Calculated properties

Crystal & Space group & Method & V/N [Å³ per atom] & measured \\
\hline
triclinic C26H20B2Br2N4O4 & P-1, no. 2 & r2SCAN+rVV10 & 10.3 & - \\
tetragonal silver telluride Ag2Te & P4/nmm, no. 129 & r²SCAN & 22.6 & Ag2Te (P21/c): volume 22.58 Å³/atom (295 K, diffraction) \\